DFT results

cubic Sc3Pt5Bi4 (P-43m) by r2SCAN+rVV10 -> V/N 22.3 Å^3/atom
triclinic Ga27As25N2 (P1) by r²SCAN -> shear modulus 49 GPa, tensile modulus 121 GPa
monoclinic HfZrS3 (C2/m), (10-1)-oriented surface by BEEF-vdW, on RPBE's structures -> H adsorption energy (BEEF-vdW) 0.34 eV
monoclinic Mg6Hf9N16 (P2) by HSE06 -> V/N 11.6 Å^3/atom
tetragonal RhPd3ZnIn3 (P4/nmm), (114)-oriented surface by r²SCAN -> specific surface energy 1.04 J/m²
monoclinic Ba4As2Se (Cc) by r²SCAN -> V/N 35.5 Å^3/atom
orthorhombic BeGa2P2Se (Pmn21) by HSE06 -> magnetization M 0.00 Bohr magnetons per atom
Cs5Ba4Nb4O16 (Cmmm) by r2SCAN+rVV10 -> E_form -2.78 eV per atom
DyAlO3 (Pnma) by r2SCAN+rVV10 (remark: 4f moments left out) -> magnetization M 0.00 Bohr magnetons per atom
monoclinic Al5As3Se3 (Cm), (310)-oriented surface by r2SCAN+rVV10 (remark: may be polar) -> specific surface energy 0.78 J/m²
norbergite-type Al3BO6, interstitial chlorine atom by r2SCAN, against HSE06's band edges -> donor ionisation energy (E_C − E_D) 4.55 eV, acceptor ionization energy ΔE_A from the valence band edge 3.02 eV, energy separation between the deepest defect level and the nearest band edge 3.02 eV
triclinic CuCd2(BF4)2F6 (P-1) by HSEsol -> theoretical band gap 1.98 eV
cubic Fe2TaSi (Fm-3m) by r²SCAN -> shear modulus 116 GPa, tensile modulus 297 GPa
rhombohedral PaCo4Te (R3m) by r²SCAN -> crystal density 10.69 g/cm³, energy above the convex hull of competing phases 308 meV atom⁻¹, E_coh 4.61 eV per atom, density of states at the Fermi level 0.41 per eV per atom
orthorhombic Cs2LuF5 (Cmcm) by r²SCAN -> shear modulus 10 GPa, tensile modulus 28 GPa
orthorhombic MgNi2O3 (Immm) by r2SCAN+U -> crystal density 5.72 g/cm³, energy above the convex hull of competing phases 5 meV atom⁻¹
ZrO2 (Pbcn) by r²SCAN -> E_form -3.70 eV per atom [lab value: ZrO2 (phase not stated): formation enthalpy -1100.6 kJ/mol (298 K)]
tetragonal Pt4Cu2ZnAl (P4/mmm), (001)-oriented surface by r²SCAN -> specific surface energy 1.91 J/m²
alpha-Ti(HPO4)2·H2O by r2SCAN+rVV10 -> bulk elastic modulus 32 GPa
hexagonal Hf5CuGe3 (P63/mcm) by r²SCAN -> shear modulus 74 GPa, tensile modulus 190 GPa
trigonal Ca4Cu2Te3 (P-3m1), (01-11)-oriented surface by PBEsol -> workfunction 2.81 eV
tetragonal thallous fluoride (P4/nmm) by r²SCAN -> V/N 23.5 Å^3/atom [lab value: volume 21.91 Å³/atom (diffraction)]
pyrite-type zinc disulfide by r²SCAN -> magnetization M 0.00 Bohr magnetons per atom
monoclinic TlSr2MnMoReO12 (C2/c) by r²SCAN -> crystal density 5.45 g/cm³, energy above the convex hull of competing phases 63 meV atom⁻¹, E_coh 5.29 eV per atom
KCuTiSe2S (Cmcm) by r²SCAN -> magnetization M 0.00 Bohr magnetons per atom
monoclinic Al2Ge5O13 (C2/c), gap: G0W0, wavelength: 589, thickness: 500 by r2SCAN+rVV10 with independent particles and G0W0's gap, at long wavelengths -> long-wavelength refractive index (IPA) 1.83, independent-particle birefringence Δn in the long-wavelength limit 0.043
MgNiGa2(BO3)4 (P-1) by r²SCAN -> E_form -2.21 eV per atom
orthorhombic SmDyAl2O6 (Pmn21) by r²SCAN -> V/N 10.3 Å^3/atom
rhombohedral UHf3C4 (R-3m), (01-15)-oriented surface by RPBE -> ΔE_N (RPBE) -2.58 eV
triclinic La7Cu8RhO16 (P-1) by r²SCAN -> shear modulus 25 GPa, tensile modulus 69 GPa
triclinic CsHg (P-1) by r2SCAN+rVV10 -> crystal density 6.06 g/cm³, energy above the convex hull of competing phases -23 meV atom⁻¹, E_coh 1.00 eV per atom, density of states at the Fermi level 0.76 per eV per atom [lab value: density 5.91 g/cm³ (KHg type, triclinic)]
GaBS2 (P63mc) by r2SCAN+rVV10 -> crystal density 3.49 g/cm³, energy above the convex hull of competing phases 264 meV atom⁻¹, E_coh 4.27 eV per atom